crystal & symmetry & case & method & remark & result & experimental value \\
\hline
hexagonal Sn3Sc & P63/mmc, #194 & neutral interstitial C atom (C_i), supercell of 24 atoms & PBEsol & - & density of states within about 0.4 eV of the Fermi level 0.551 states/eV per atom & - \\
LiSbTe2 & R-3m & (11-20) surface, 4.3 Å film & PBEsol & - & ionization potential 4.6 eV & - \\
PtO2 & P63mc & sheet, 2 layers & PBE+D3(BJ) & - & mean distance to the nearest neighbour 2.046 Å; height between the outermost atoms 6.183 Å; mean spacing of the layers 4.286 Å & - \\
trigonal ZnCd2Te3 & P3m1, #156 & (11-20) slab, slab thickness = 9.2 Å & PBE & - & ionization potential 5.3 eV & - \\
Sr & Fm-3m & - & SevenNet-l3i5 (machine-learned potential) & - & shear modulus (Hill average) 6.76 GPa; Young's modulus (Hill average) 16.56 GPa; elastic constant C11 14.24 GPa; elastic constant C12 7.95 GPa; elastic constant C44 11.21 GPa; Poisson's ratio (Hill average) 0.225 & shear modulus = 6.03 GPa, Young's modulus = 16 GPa (fcc), C11 = 17 GPa (from measured phonon spectra), C12 = 12.04 GPa (from measured phonon spectra), C44 = 9.9 GPa (from measured phonon spectra), Poisson's ratio = 0.28 (α (A1), 298 K) \\
rhombohedral NiO & R-3m, #166 & O-site N (N_O), site fraction 1/14 & PBEsol & doubtful & net spin moment of the cell 0.407 μB; largest spin moment on one atom 1.244 μB & - \\
triclinic Mo2WNbGe4Si4 & P1, #1 & - & PBE & - & formation energy -0.3 eV per atom & - \\
ZrTiSi2 & Pmn21 & Hf substituting for Zr, under -3% of biaxial strain in the (001) plane (on the ordered crystal's own axes), 25% Hf & PBEsol & - & density of states within about 0.4 eV of the Fermi level 0.357 states/eV per atom & - \\
rhombohedral Sb2Se2Te & R3m, #160 & neutral Se monovacancy (V_Se) (3-fold site), +3% biaxial strain in the (0001) plane, 35-atom supercell & PBE+D3 & - & calculated widest gap near the Fermi level 0.261 eV; calculated gap between filled and empty levels 0.131 eV & - \\
WP2 & C2/m & neutral P vacancy (8-fold site), 36-atom cell & r2SCAN & - & mean outward shift of the defect site's first shell of neighbours 0.002 Å; largest shift of a host atom 0.144 Å & - \\
tetragonal Al4CuIr & I422, #97 & (100) slab, slab thickness = 12.1 Å & PBE & - & work function 4.2 eV & - \\
monoclinic GaCa4LiAs4 & Cm, #8 & (010) slab, slab thickness = 4.2 Å & PBE & - & surface energy 0.6 J/m² & - \\
CdHgSSe & R3m & (11-20) surface, 8.6 Å film & PBE & - & calculated smallest direct gap 1.031 eV & - \\
B1 SiC & - & (001) slab, slab thickness = 4.1 Å & PBE+D3 & - & density of states within about 0.2 eV of the Fermi level 0.558 states/eV per atom & - \\
orthorhombic NiCoGeSi & Pmn21, #31 & - & MACE-MPA-0 (machine-learned potential) & - & shear modulus (Hill average) 76.13 GPa; Young's modulus (Hill average) 197.3 GPa; Poisson's ratio (Hill average) 0.296; longitudinal speed of sound in a polycrystal 6.031 km/s; transverse speed of sound in a polycrystal 3.248 km/s; elastic Debye temperature 464.4 K & - \\
trigonal Hg8Se3STe4 & P3m1, #156 & - & LDA & - & density 8.128 g/cm³; mean distance to the nearest neighbour 2.644 Å; lattice constant a 8.817 Å; lattice constant c 7.234 Å; mean distance from Se to its 4 nearest neighbours 2.671 Å; mean distance from S to its 4 nearest neighbours 2.574 Å & - \\